With PBEsol, we obtain for wurtzite-stannite Cu2HgGeS4 a V/N of 19.5 Å^3/atom. In the lab, Cu2HgGeS4 (I-42m) shows a volume of 19.84 Å³/atom (diffraction).

With r2SCAN, we obtain for Sc3NiAl5 (space group #189) a V/N of 17.6 Å^3/atom.

With HSE06, we obtain for Ni8Ga (space group #139) (remark: doubtful) a V/N of 11.4 Å^3/atom.

With SevenNet-l3i5 (machine-learned potential), we obtain for YZrInGa (space group #99) a V/N of 22.5 Å^3/atom.

With r2SCAN, we obtain for CaLaZnNbO6 (space group #1) a V/N of 12.4 Å^3/atom.

Calculations on In3Al2GaSb6 (space group #12) with HSE06 yield a V/N of 25.7 Å^3/atom.

With r2SCAN, we obtain for tripotassium orthovanadate (K3VO4) (space group #44) a V/N of 19.2 Å^3/atom. When K3VO4 (I-42m) is measured, the volume is 17.82 Å³/atom (diffraction).

With optB88-vdW, we obtain for BaGaSi (space group #47) a V/N of 27.2 Å^3/atom.

With GAM, we obtain for CsAlSi (space group P-6m2) a V/N of 33.1 Å^3/atom.

Calculations on Sc4Al3N7 (space group R3m) with PET-OMat-S (machine-learned potential) yield a V/N of 10.2 Å^3/atom.

Calculations on Ti3Mo2WGe2Si (space group #38) with TPSS yield a V/N of 15.3 Å^3/atom.

With PET-MAD-S 1.6+D3(BJ) (machine-learned potential), we obtain for trifluorophosphine sulfide (PSF3) (space group #31) (under 1 GPa pressure) a V/N of 16.4 Å^3/atom.

Calculations on Hf6CNO (space group #149) (-1.5% uniaxial deformation along [1-100]) with PBEsol yield a V/N of 15.1 Å^3/atom.

Calculations on CdCN2 (space group R-3m) (+0.5% biaxial strain in the (0001) plane) with r2SCAN+D3(BJ)-ATM yield a V/N of 13.2 Å^3/atom. In experiments on unstrained CdCN2 (R-3m), the volume is 13.10 Å³/atom (diffraction).

Calculations on Cs2MgH4 (space group #139) ((100) biaxial strain, ε = -2.4%) with PBEsol yield a V/N of 18.0 Å^3/atom. Experimentally, unstrained Cs2MgH4 (Pnma) has a volume of 23.59 Å³/atom (diffraction).

With MACE-MPA-0 (machine-learned potential), we obtain for La2OS2 (space group #72) a V/N of 22.5 Å^3/atom.